| crystal | symmetry | case | theory | cell volume per atom [Å3/atom] | observed |
|---|---|---|---|---|---|
| Ta5CuC4 | #194 | - | r2SCAN | 12.2 | - |
| Mn2NiAl3 | #123 | - | r2SCAN | 13.1 | - |
| InCrO4 | #63 | - | r2SCAN+U | 13.2 | - |
| Li10MnO6 | #7 | - | r2SCAN+U | 8.8 | - |
| SbAsS3 | #62 | - | r2SCAN+rVV10 | 23.7 | - |
| VSbO4Se | P2 | - | r2SCAN+U+rVV10 | 14.5 | - |
| Mo3Ge2 | #139 | - | r2SCAN | 15.3 | - |
| AuScTe3 | #12 | no spin | r2SCAN+rVV10 | 30.5 | - |
| rock-salt MgS | #225 | - | r2SCAN | 17.6 | volume = 17.61 Å³/atom (diffraction) |
| Ca2As2O7 | #74 | - | r2SCAN | 10.9 | - |
| Na2W4O13 | #2 | - | HSEsol | 13.3 | - |
| Ba3NF3 | #11 | - | r2SCAN | 22.8 | - |